At the GGA-PBE level, LaYO₃ (lanthanum yttrium oxide) [No. 164] shows a calculated bandgap of 4.0 eV.
At the GGA-PBEsol level, Ni₃Zn₃GaPb [No. 38] shows a calculated bandgap of 0.0 eV.
At the HSE06@PBE level, MgZnO₂ [No. 156] (+1.2% biaxial strain parallel to (0001)) shows a calculated bandgap of 3.4 eV. As measured, Mg0.5Zn0.5O (alloy) has a band gap of 4.5 eV (film).
According to GW (G0W0@PBE), BiTaO₄ (bismuth tantalate) [No. 65] has a calculated bandgap of 2.6 eV. As measured, BiTaO4 (P-1) has a band gap of 3.06 eV (powder, UV-vis diffuse reflectance).